DFT results

Calculations on CaCo$_{2}$As$_{2}$ (space group I4/mmm) with PBEsol+DMFT yield a largest long-lived d-shell local moment in the paramagnetic state of 0.407 Bohr magnetons, a largest instantaneous d-shell moment m$_{inst}$ of 1.417 Bohr magnetons and a ratio of the quasiparticle effective mass to the band mass of 1.709. Experiment gives GeO2 (P42/mnm) a volume of 9.21 Å³/atom (diffraction). Calculations on β-quartz GeO2 (space group P6222) with HSE06 hybrid DFT yield a mean atomic volume of 16.4 Å^3/atom. As measured, unstrained Al2Se3 (wurtzite, P63mc) has a band gap of 3.1 eV (298 K). With GW (G0W0@r2SCAN), we obtain for Al$_{2}$Se$_{3}$ (space group Pna2$_{1}$) (+1.6% [100] uniaxial strain) a calculated bandgap energy of 2.06 eV. Calculations on PdNi$_{6}$Ag$_{2}$In$_{3}$ (space group P3m1) with r2SCAN meta-GGA yield an electronic DOS in a window of about ±0.4 eV centered on the Fermi energy of 0.768 states/eV per atom. Calculations on GaBiTe (space group Pnma) with DFT (PBEsol) yield a crystallographic density D$_{x}$ of 7.465 g cm⁻³, an average nearest-neighbor distance ⟨d$_{NN}$⟩ of 2.695 Å, an a of 16.58 Å, a b-axis lattice constant of 4.265 Å, a c of 5.113 Å and an average nearest-neighbor distance at the 4-coordinate Ga site of 2.713 Å. With DFT (PBEsol), we obtain for MgPb$_{3}$S$_{2}$SeTe (space group I4mm) a strong-absorption onset (α = 10 μm⁻¹) of 1.409 eV, a R at 589 nm of 49.20 %, a refractive index at 589 nm of 4.797, an absorption index k at 589 nm of 2.041, a refractive index at 193 nm of 1.242 and an absorption index k at 193 nm of 1.960. With WC, we obtain for YRu (space group Pm-3m) an electronic DOS in a window of about ±0.2 eV centered on the Fermi energy of 0.887 states/eV per atom and a mean Fermi velocity ⟨v$_{F}$⟩ of 5.463 10⁵ m/s. Calculations on Zr$_{5}$Al$_{3}$ (space group I4/mcm) (-2.25% [001] uniaxial strain) with DFT (PBEsol) yield a mean atomic volume of 19.8 Å^3/atom. With PET-OMAD-S (machine-learned potential), we obtain for Al$_{5}$As$_{4}$Sb (space group R$\bar{3}$m) (remark: without LO-TO splitting) a highest optical phonon frequency at Γ of 300 cm-1. With r2SCAN meta-GGA, we obtain for Ta2Cd (space group I4/mmm) a calculated bandgap energy of 0.00 eV. Calculations on K$_{2}$AgYb$_{3}$S$_{6}$ (space group C2/m) with DFT (PBEsol) yield a mean atomic volume of 22.7 Å^3/atom. With DFT (PBEsol), we obtain for V$_{5}$Ru$_{3}$ (space group P4/mmm) an electronic DOS in a window of about ±0.2 eV centered on the Fermi energy of 1.073 states/eV per atom. Calculations on CrAu$_{2}$ (space group Pnma) with r2SCAN meta-GGA (remark: not the ground state) yield a formation energy of -0.02 eV per atom. Calculations on MoMnIr$_{6}$ (space group P$\bar{6}$m2) with MACE-MPA-0 (machine-learned potential) (remark: not the ground state) yield a mean atomic volume of 14.3 Å^3/atom. Measurements on C3H9ClSi (P21/m) find a = 6.292, b = 7.735, c = 6.745 Å (single crystal, 157 K, single-crystal X-ray diffraction, on the paper's own axes). With HSE06+D3, we obtain for C$_{3}$H$_{9}$ClSi (space group P2$_{1}$/m) (pressure: 1 GPa) an a of 6.045 Å, a b-axis lattice constant of 7.392 Å, a c of 6.352 Å, a crystallographic density D$_{x}$ of 1.272 g cm⁻³, an average nearest-neighbor distance ⟨d$_{NN}$⟩ of 1.216 Å and a shortest Cl–neighbor distance in the first coordination shell of 2.099 Å. With vdW-DF-cx, we obtain for LaPt$_{4}$Si (space group Cmmm) a mean atomic volume of 17.8 Å^3/atom. Calculations on Zn4SSeTe2 (space group C2/m) with r2SCAN meta-GGA yield an average nearest-neighbor distance at the 6-coordinate Zn site of 2.741 Å. With r2SCAN meta-GGA, we obtain for HfTaAg (space group P4/nmm) a mean atomic volume of 18.8 Å^3/atom. Calculations on La$_{2}$Co$_{2}$Ga (space group R$\bar{3}$m) with r2SCAN+rVV10 yield an electronic DOS in a window of about ±0.2 eV centered on the Fermi energy of 1.228 states/eV per atom. Calculations on Ru3Ge (space group P63/mmc) with DFT (PBEsol) yield a mean atomic volume of 13.6 Å^3/atom. As measured, MoS2 (P63/mmc) has a bulk modulus of 53.4 GPa (powder, energy-dispersive synchrotron XRD in a diamond anvil cell). Calculations on MoS$_{2}$ (space group R$\bar{3}$m) with GFN1-xTB (tight binding) (remark: doubtful: it relaxed to a cell whose proportions differ from the given one's by over 8%) yield an incompressibility of 36 GPa. Calculations on Ga$_{2}$BPAs$_{2}$ (space group Imm2) ((001) in-plane biaxial strain of +3%) with TASK yield a hole eff. mass (directional harmonic avg.) of 0.191 m₀. Calculations on HfNb$_{2}$AlC$_{2}$ (space group P6$_{3}$/mmc) with r2SCAN meta-GGA yield a formation energy of -0.82 eV per atom. With DFT (PBEsol), we obtain for tetragonal SrHfO$_{3}$ (space group I4/mcm) (+1.5% uniaxial deformation along [110], cell otherwise fixed) an elastic strain energy of 2.573 meV atom⁻¹ and a uniaxial stress (+ tensile, − compressive) of 4.376 GPa.